Simulation summary

Al3Co2Cu2 [I4/mmm], at 3 GPa / SevenNet-l3i5 (machine-learned potential) / volume: 12.1 Å³/atom
orthorhombic Ta-Nb-Fe compound Ta₃Nb₂Fe [Cmmm, orthorhombic], no spin / r²SCAN / volume: 16.7 Å³/atom
orthorhombic Ga₄Al₃N₄As₃ [Imm2, orthorhombic] / r²SCAN / volume: 15.4 Å³/atom
tetragonal CsLi₂Cl₃ (cesium lithium chloride) [P-4m2, tetragonal] / SevenNet-0 (machine-learned potential) / volume: 26.1 Å³/atom
tetragonal YGe₂ (yttrium germanide) [I4/mmm, tetragonal] / DFT-LDA / volume: 20.0 Å³/atom
monoclinic ZrMoSe₃Te [Pm, monoclinic] / rev-vdW-DF2 / volume: 23.3 Å³/atom
rutile-type ZrO2 [P42/mnm] / r²SCAN / volume: 12.9 Å³/atom [expt.: ZrO2 (P21/c): volume 11.73 Å³/atom (298 K, diffraction)]
tetragonal Ni-Au-Ag compound NiAu₅Ag₂ [I4/mmm, tetragonal] / GGA-PBEsol / volume: 16.1 Å³/atom